Computed values

HSE06 gives the neutral Ga_Al defect (next to 2 As and 2 Sb) in orthorhombic Ga3Al2AsSb4 (space group No. 44) (calculated in a cell of 50 atoms) a calculated widest DOS gap near the Fermi level E_F of 1.066 eV and a calculated energy gap between occupied and unoccupied states of 1.066 eV.
PBE gives the O_Cl defect (site 1 of 3) in monoclinic Na3Ag2Cl5 (space group No. 12) (site fraction 1/15) a calculated widest DOS gap near the Fermi level E_F of 2.334 eV and a calculated energy gap between occupied and unoccupied states of 0.215 eV.
PBE+D3(BJ) gives the Cl_Se defect (site 2 of 2) in trigonal SnPt3S6Se2 (space group No. 156) (site fraction 1/6) a calculated widest DOS gap near the Fermi level E_F of 0.237 eV and a calculated energy gap between occupied and unoccupied states of 0.000 eV.
As measured, undoped LiBO2 (P21/c) has an optical gap of 7.56 eV (vacuum-UV transmission cutoff). PBE0@PBE gives a neutral O vacancy in LiBO2 (space group I-42d) (32-atom cell) a calculated widest DOS gap near the Fermi level E_F of 7.214 eV and a calculated energy gap between occupied and unoccupied states of 7.214 eV.
In experiments on undoped Al2S3 (wurtzite), the band gap is 4.1 eV (298 K). PBEsol predicts that the neutral S_Al defect in rhombohedral Al2S3 (space group No. 167) (calculated in a cell of 30 atoms) (remark: doubtful) has a calculated widest DOS gap near the Fermi level E_F of 0.493 eV.
HSE06+D3(BJ) gives a neutral Ga-on-Te antisite in Li3SrGaTe4 (space group P-43m) (36-atom cell) (remark: doubtful) a calculated widest DOS gap near the Fermi level E_F of 0.914 eV and a total magnetic moment per cell of 1 Bohr magnetons.
PBEsol0 gives the Nb_Zr defect (site 1 of 2) in tetragonal HfZr3O8 (space group No. 115) (site fraction 1/12) a calculated widest DOS gap near the Fermi level E_F of 3.275 eV, a calculated energy gap between occupied and unoccupied states of 2.417 eV, a total magnetic moment per cell of 1 Bohr magnetons and a largest local spin magnetic moment μ_spin of 0.474 Bohr magnetons.
Measurements on unstrained BN (phase not stated) find a band gap of 5.9 eV (298 K). PBE0@PBE gives BN (space group Cmc21) (under +1% of biaxial strain in the (11-20) plane) a calculated widest DOS gap near the Fermi level E_F of 7.194 eV and a calculated energy gap between occupied and unoccupied states of 7.194 eV.
HSEsol predicts that the Sb_Se defect in hexagonal Al2TeSe (space group No. 186) (site fraction 1/8) has a calculated widest DOS gap near the Fermi level E_F of 0.808 eV, a calculated energy gap between occupied and unoccupied states of 0.000 eV, a total magnetic moment per cell of 0.995 Bohr magnetons and a largest local spin magnetic moment μ_spin of 0.215 Bohr magnetons.
Experiment gives MoSSe (Janus 1H monolayer, P3m1) an optical gap of 1.75 eV (monolayer, 77 K, photoluminescence). HSE06@PBE predicts that the Te_S defect in trigonal MoSSe (space group No. 164) (site fraction 1/8) has a calculated widest DOS gap near the Fermi level E_F of 1.143 eV and a calculated energy gap between occupied and unoccupied states of 1.143 eV.
PBEsol predicts that Ti substituting for Sc (site 1 of 2) in Sc3In2N5 (space group C2/m) (1 in 9) has a calculated widest DOS gap near the Fermi level E_F of 1.189 eV and a calculated energy gap between occupied and unoccupied states of 0.000 eV.
PBE+D3(BJ) predicts that Ag substituting for Na in NaLiAl2O4 (space group C2/m) (1 in 4) has a calculated widest DOS gap near the Fermi level E_F of 3.163 eV and a calculated energy gap between occupied and unoccupied states of 3.163 eV.